Calculated properties

Q: What does r²SCAN give for wurtzite cadmium monosulfide in P63mc?
A: The V/N is 25 Å³/atom.
Experimentally, it has a volume of 25.12 Å³/atom (diffraction).

Task: estimate the MS2 result for A-type dicerium trioxide.
Answer: lattice parameter a 3.854 angstrom and unit cell dimension c 6.023 angstrom
Experimentally, it has a = 3.888, c = 6.069 Å (hexagonal La2O3 type).

Task: estimate the SCAN result for TaCl5 in C2/m.
Answer: formation energy -1.6 eV/atom
Measurements on TaCl5 (C2/m) find a formation enthalpy of -858 kJ/mol, or -1.48 eV/atom (monoclinic).

Task: estimate the vdW-DF-cx result for LaOBr (lanthanum oxide bromide) in P4/nmm.
Answer: computed energy band gap 3.6 eV
In the lab, LaOBr (P4/nmm) shows an optical gap of 5.35 eV (powder, diffuse reflectance edge).

Q: What does revPBE give for alabandite (manganous sulfide) (remark: in its own antiferromagnetic order)?
A: The total magnetic moment per atom is 0.0 μ_B/atom.

Task: estimate the AM05, Reuss's bound, as under hydrostatic pressure result for alpha-PbAlO(BO3).
Answer: bulk modulus B 63 GPa

Q: What does PBE+U give for cubic perovskite potassium trifluoronickelate?
A: The c33 is 132 GPa, the c44 is 34.1 GPa and the c66 is 34.1 GPa.

Task: estimate the r²SCAN result for thenardite-type disilver sulfate.
Answer: V/N 14 Å³/atom
In the lab, it shows a volume of 13.40 Å³/atom (diffraction).

Q: What does optB86b-vdW give for rock-salt CaSe in Fm-3m?
A: The bulk modulus B is 52 GPa.
In experiments on it, the bulk modulus is 52 GPa (298 K, isothermal).

Q: What does MS2 give for CsCl-type TmZn?
A: The bulk modulus B is 72 GPa.
In experiments on it, the bulk modulus is 70.7 GPa (300 K).

Q: What does r²SCANh give for KPb2Cl5 (potassium lead chloride) in P21/c (geometry from r2SCAN plus rVV10 nonlocal correlation) (remark: it relaxed far from the starting structure)?
A: The computed energy band gap is 4.7 eV.
In the lab, it shows a band gap of 4.79 eV (monoclinic).

Q: What does optB86b-vdW give for orthorhombic elemental iodine in Cmce?
A: The V/N is 40 Å³/atom.
In the lab, it shows a volume of 42.63 Å³/atom (diffraction).